First-principles data

compound & space group & system & theory & remark & result & experimental value \\
\hline
TiMnO4 & Cmmm & - & GGA-PBEsol & - & maximum local spin moment 2.683 μ_B & - \\
Sc4Ni7Si2 & Pbam & - & GGA-PBE & - & maximum local spin moment 0.000 μ_B & - \\
Bi2RuFeO6 & R3, No. 146 & ε_biax = +1% in the (0001) plane & GGA-PBEsol & - & maximum local spin moment 3.604 μ_B; energy relative to the unstrained structure 1.712 meV/atom; mean in-plane normal stress in the tension-positive convention 2.440 GPa & - \\
FeGeSi & Ima2, No. 46 & ferromagnetic (110) planes stacked antiferromagnetically & LDA & - & maximum local spin moment 0.000 μ_B & - \\
CaAlMn2Bi4 & Pmm2, No. 25 & using the CaMgMn2Bi4 cell parameters & GGA-PBEsol & - & maximum local spin moment 3.193 μ_B & - \\
MnI2 & C2/m, No. 12 & - & SCAN & - & maximum local spin moment 4.452 μ_B & MnI2 (trigonal, P-3m1): ordered moment 4.6 μB (for Mn, 1.3 K) \\
K2IrMoO6 & P4/mmm, No. 123 & - & HSE06 & - & maximum local spin moment 0.260 μ_B & - \\
MgFeAs & Pnma, No. 62 & - & GGA-PBE & - & maximum local spin moment 1.430 μ_B & - \\
CrN & I4/mmm, No. 139 & 2.5 GPa & HSE06 & - & maximum local spin moment 2.668 μ_B & CrN (orthorhombic antiferromagnetic, Pnma) at ambient pressure: ordered moment 2.36 μB (for Cr, neutron diffraction) \\
LiCuO2 & R-3m, No. 166 & - & GGA-PBE & not the ground state & maximum local spin moment 0.880 μ_B & - \\
Ba2MnO3F & P4/nmm & - & PBE+U & - & maximum local spin moment 3.930 μ_B & - \\
CuZn5O6 & P3m1, No. 156 & +2.25% shear deformation between [11-20] and [0001] & WC & - & maximum local spin moment 0.001 μ_B & - \\
Ca2Ti2MnO8 & C2/m, No. 12 & +2% equibiaxial strain in (001), other strain components zero & r²SCAN & - & maximum local spin moment 2.522 μ_B & - \\
Ag2Cu2TeO6 & C2/m & on the lattice of Na2Cu2TeO6 & GGA-PBEsol & - & maximum local spin moment 0.509 μ_B & - \\
GdFe4Si2 & P42/mnm & - & PBE+U & - & maximum local spin moment 6.980 μ_B & - \\
MnBi2Se4 & - & two-dimensional structure & GGA-PBEsol & - & maximum local spin moment 4.233 μ_B & - \\
MnVO3 & P21/c, No. 14 & - & PBE+U & - & maximum local spin moment 4.590 μ_B & - \\
Ba4Ni2In2O9 & Fmmm, No. 69 & - & PBE+U & - & maximum local spin moment 1.600 μ_B & - \\
ScFeO3 & R-3, No. 148 & - & GGA-PBEsol & - & maximum local spin moment 3.968 μ_B & ScFeO3 (R3c): ordered moment 3.71 μB (for Fe, 5 K, neutron powder diffraction) \\
PbBiFeTiO6 & Imm2, No. 44 & ε_biax = +1% in the (001) plane & GGA-PBEsol & - & maximum local spin moment 3.868 μ_B; energy relative to the unstrained structure 1.259 meV/atom; mean in-plane normal stress in the tension-positive convention 1.538 GPa & - \\
MnBi2Te4 & - & sheet & SCAN & - & maximum local spin moment 4.324 μ_B & - \\
MnSe & Cmc21, No. 36 & uniaxially strained by -2% along [010] & GGA-PBEsol & - & maximum local spin moment 3.907 μ_B; energy relative to the unstrained structure 0.931 meV/atom; uniaxial stress (tension positive) -0.533 GPa & - \\
Hf3VO8 & P-4m2, No. 115 & - & GGA-PBE & - & maximum local spin moment 0.878 μ_B & - \\
Ba3ScVO6 & C2/c, No. 15 & - & PBE+U & - & maximum local spin moment 1.820 μ_B & - \\